Gd3Ni2 (C2/m): calculated and measured properties

Net moment: calculated: DFT-r2SCAN 4.61 μB/atom; DFT-PBE 1.528 μB/atom | expt.: 4.2 μB/atom (at 5 K, by magnetisation, on a polycrystal)
Volume: calculated: DFT-PBE 23.22 Å³/atom; DFT-r2SCAN 23.05 Å³/atom | expt.: 23.18 Å³/atom (293 K, diffraction)